Calculated properties

[PET-OMat-S (machine-learned potential)] indium monotelluride in Fm-3m, no. 225, at p = 2 GPa: mean atomic volume = 29.7 Å³/atom [measured: InTe (Fm-3m) at ambient pressure: volume = 29.22 Å³/atom (diffraction)]
[PBE] MoSn3S8 in R-3m, no. 166: E_form = -0.35 eV/atom
[MACE-MPA-0 (machine-learned potential)] NaAgSe in P4/nmm, +1.5% biaxial strain in the (001) plane (remark: without LO-TO splitting): highest Γ-point phonon frequency = 163 cm^-1
[BLYP] Zr2PtSe6, 2D sheet, cell parameters taken from HfZr2Se6: IP = 5.30 eV